Simulation summary

Crystal & Space group & Case & Functional & Remark & Result & measured \\
\hline
TlReS4 & I41/amd & - & DFT (PBE) & - & electron effective mass 0.75 m_0 & - \\
CoCl2 & - & 2D sheet, uniaxial Δa/a0 = +4% at fixed transverse dimensions, with a the shortest lattice vector & DFT (PBE) & - & max. atomic spin moment ms 2.471 μB; E(ε) − E(0) 5.220 meV per atom; 2D uniaxial stress σ (positive in tension) 1.315 N/m & - \\
Ti2ZrHfO8 & C222 & -1% uniaxial deformation along [010] & DFT (PBEsol) & - & cell volume per atom 12.6 Å3/atom & - \\
ordered AlP0.5Sb0.5 & R3m & - & SevenNet-l3i5+D3(BJ) (machine-learned potential) & - & cell volume per atom 24.3 Å3/atom & - \\
Se & P3121 & +3% (0001) biaxial strain & r2SCAN+D3(BJ) & - & cell volume per atom 27.9 Å3/atom & unstrained Se (P3121): volume 27.26 Å³/atom (diffraction) \\
TiSrO3 & P4mm & keeping the BaTiO3 lattice & optB86b-vdW & - & calculated Eg (direct) 2.539 eV & unstrained TiSrO3 (cubic perovskite, Pm-3m): smallest direct gap 3.75 eV (Γ-Γ) \\
ordered CdS0.6Se0.4 & R3m & +1% (0001) biaxial strain & r2SCAN meta-GGA & - & a-axis length 4.269 Å; c 51.37 Å; calculated density 5.016 g/cm³; mean NN distance 2.573 Å; shortest Cd–neighbor distance in the first coordination shell 2.547 Å; longest Cd–X distance (X = first-shell neighbor) 2.659 Å & - \\
MoTaTe4 & - & 2D sheet & PBE+SOC & - & workfunction 4.87 eV & - \\
CuAl & P-6m2 & keeping the TiCu lattice & LDA (VWN) & - & calculated VBM–CBM gap 0.00 eV & unstrained CuAl (C2/m): band gap 0 eV (metallic, no gap) \\
SnTl2Cl6 & Fm-3m & +0.8% (110) biaxial strain & DFT (PBE) & doubtful & directionally averaged hole effective mass (harmonic mean) 1.835 m_0 & - \\
Ta2O5 & C2/m & +2% biaxial strain in the (100) plane & DFT (PBE) & - & cell volume per atom 19.1 Å3/atom & unstrained Ta2O5 (Pmmm): volume 12.73 Å³/atom (diffraction) \\
Al3Ir & P-6m2 & - & MACE-MPA-0 (machine-learned potential) & - & E_form -0.33 eV per atom & - \\
SnSi5 & P3m1 & - & GW (G0W0 from PBE) & - & calculated VBM–CBM gap 0.51 eV & - \\
WTaC2 & C2/m & - & DFT-LDA & - & density of states within about 0.2 eV of the Fermi energy 0.339 states/eV per atom & - \\
rock-salt GeSe & Fm-3m & - & WC & - & cell volume per atom 21.6 Å3/atom & GeSe (Pnma): volume 22.57 Å³/atom (diffraction) \\
ZnHgS2 & P-4m2 & +1.5% uniaxial strain along [100] & DFT (PBEsol) & - & lowest optical phonon frequency at Γ (imaginary shown as negative) 43.05 1/cm & - \\
WS2 & P63/mmc & - & PBE0 & - & calculated VBM–CBM gap 2.14 eV & band gap 1.35 eV (2H, single crystal, 300 K, indirect, optical absorption) \\
K3Ba & Fm-3m & - & PW91 & - & cell volume per atom 70.5 Å3/atom & - \\
spinel Mn2ZnO4 & - & -2.4% uniaxial deformation along [001] & DFT (PBEsol) & not the ground state & magnetization M 1.14 μ_B/atom & - \\
tetragonal Ruddlesden-Popper Hf2Sr3O7 & - & - & PBE0 & - & calculated VBM–CBM gap 6.03 eV & - \\
AgLuSe2 & P212121 & - & PET-OMat-S+D3(BJ) (machine-learned potential) & - & E_form -1.19 eV per atom & - \\
MoTa & Pm-3m & - & PET-OMat-S (machine-learned potential) & without LO-TO splitting & top zone-centre optical mode 221 1/cm & - \\
α-PbSnF4 & P4/nmm & - & rev-vdW-DF2 & doubtful: it includes the strain energy of another functional's geometry & E_form -2.35 eV per atom & - \\
rutile-type ZrO2 & - & under biaxial strain of +2.4% in the (100) plane, other dimensions fixed & DFT (PBE) & without LO-TO splitting & top zone-centre optical mode 699 1/cm & unstrained ZrO2 (monoclinic, P21/c): highest zone-centre phonon 757 cm⁻¹ (highest Raman-active mode, Raman spectroscopy) \\